- I3Cl (Cmc21, orthorhombic): r2SCAN+rVV10 electron mass (along c) 1.6 m_e, electron mass (along b) 3.8 m_e, electron mass (along a) 8.3 m_e
- C20H24N2O6 (P-1, triclinic): r2SCAN+rVV10 electron mass (at 26° from [1−10]) 1.5 m_e, electron mass (at 14° from [01−1]) 6.8 m_e, electron mass (at 14° from [110]) 12 m_e
- Hf2N2S (Immm): r²SCAN electron mass (along b) 0.33 m_e, electron mass (along a) 0.45 m_e, electron mass (along c) 16 m_e
- CsLiPbCl4 (P21/m, monoclinic): r2SCAN+rVV10 electron mass (along b) 0.96 m_e, electron mass (at 14° from c) 2.6 m_e, electron mass (at 14° from the normal to the bc plane) 3.0 m_e
- Fr2TeO2F4 (C2/m, monoclinic): r²SCAN electron mass (at 4° from [101]) 0.64 m_e, electron mass (at 27° from c) 0.72 m_e, electron mass (along b) 0.73 m_e
- C12H10CoN6O6 (P21/c, monoclinic): r2SCAN+rVV10 electron mass (at 12° from c) 1.6 m_e, electron mass (at 12° from the normal to the bc plane) 3.3 m_e
- Cs2LiCuF6 (P-3m1, trigonal): r²SCAN electron mass (in the ab plane) 36 m_e
- NaLaFeWO6 (P21, monoclinic): r2SCAN+U electron mass (along c) 9.8 m_e, electron mass (along b) 13 m_e, electron mass (along a) 18 m_e
- (NO2)BF4 (P21/c, monoclinic): r2SCAN+rVV10 electron mass (along c) 3.0 m_e
- CsRb2TeF (P4/mmm, tetragonal): r2SCAN+rVV10 electron mass (in the ab plane) 0.39 m_e, electron mass (along c) 0.21 m_e
- La3BeVS7 (P63): r²SCAN electron mass (in the ab plane) 10 m_e, electron mass (along c) 0.96 m_e
- MgAl2(PO4)2(OH)2·8H2O (P-1, triclinic): r²SCAN electron mass (at 22° from [011]) 0.50 m_e, electron mass (at 34° from [101]) 0.51 m_e, electron mass (at 17° from [11−1]) 0.53 m_e
- InSiS3 (P-31m, trigonal): r2SCAN+rVV10 electron mass (in the ab plane) 0.23 m_e, electron mass (along c) 0.25 m_e
- Cs2RuO4 (Pnma, orthorhombic): r²SCAN electron mass (along a) 12 m_e, electron mass (along b) 34 m_e
- rutile-type ZrO2 (P42/mnm): r²SCAN electron mass (in the ab plane) 1.1 m_e, electron mass (along c) 0.90 m_e
- Bi2O2Se (C2/c): r2SCAN+rVV10 electron mass (at 11° from c) 0.20 m_e, electron mass (at 11° from the normal to the bc plane) 0.32 m_e, electron mass (along b) 0.60 m_e; vs lab value: Bi2O2Se (I4/mmm): electron mass 0.13 m_e (in the basal plane, Shubnikov-de Haas oscillations)
- K2TaPN4 (I-4, tetragonal): r²SCAN electron mass (in the ab plane) 0.99 m_e, electron mass (along c) 1.1 m_e
- RbZnSb (P-6m2): r2SCAN+rVV10 electron mass (in the ab plane) 0.067 m_e, electron mass (along c) 0.51 m_e
- Sr2LaUS6 (P21/c, monoclinic): r2SCAN+rVV10 electron mass (along b) 4.0 m_e, electron mass (at 20° from the normal to the bc plane) 6.3 m_e
- AgBS2 (P21, monoclinic): r²SCAN electron mass (at 25° from [10−1]) 1.3 m_e, electron mass (along b) 1.9 m_e, electron mass (at 6° from [101]) 2.7 m_e
- La6PtCl11 (C2/m): r2SCAN+rVV10 electron mass (at 4° from c) 0.98 m_e, electron mass (at 4° from the normal to the bc plane) 6.2 m_e, electron mass (along b) 8.1 m_e
- RbLiAl2Cl8 (R-3): r2SCAN+rVV10 electron mass (in the ab plane) 0.43 m_e, electron mass (along c) 0.47 m_e
- Tl2NdPmSe4 (P2/m, monoclinic): r2SCAN+rVV10 electron mass (along b) 0.56 m_e, electron mass (along a) 0.56 m_e, electron mass (normal to the ab plane) 4.5 m_e
- Fr4AmO5 (C2, monoclinic): r²SCAN electron mass (at 20° from [101]) 10 m_e, electron mass (at 6° from [10−1]) 44 m_e
- C14H8I2N4 (P21/c, monoclinic): r2SCAN+rVV10 electron mass (along a) 2.0 m_e, electron mass (along b) 23 m_e
- α-alane (AlH3): r²SCAN electron mass (in the ab plane) 0.45 m_e, electron mass (along c) 0.23 m_e
- KNiAsF6 (P3, trigonal): r2SCAN+U electron mass (in the ab plane) 13 m_e, electron mass (along c) 16 m_e
- C14H15ClN2O2S (P-1): r2SCAN+rVV10 electron mass (at 11° from [1−10]) 4.0 m_e, electron mass (at 4° from [110]) 4.9 m_e
- CsSn2Br5 (I4/mcm, tetragonal): r2SCAN+rVV10 electron mass (in the ab plane) 0.29 m_e
- RbLiPbCl4 (P21/m, monoclinic): r2SCAN+rVV10 electron mass (along b) 0.77 m_e, electron mass (at 4° from c) 2.6 m_e, electron mass (at 4° from the normal to the bc plane) 6.0 m_e
- La(H2PO2)3·H2O (P-1): r2SCAN+rVV10 electron mass (at 11° from the normal to the ab plane) 4.0 m_e, electron mass (at 20° from [110]) 6.2 m_e, electron mass (at 17° from a) 9.0 m_e
- CoTaWO6 (P42nm, tetragonal): r2SCAN+U electron mass (in the ab plane) 3.4 m_e, electron mass (along c) 4.6 m_e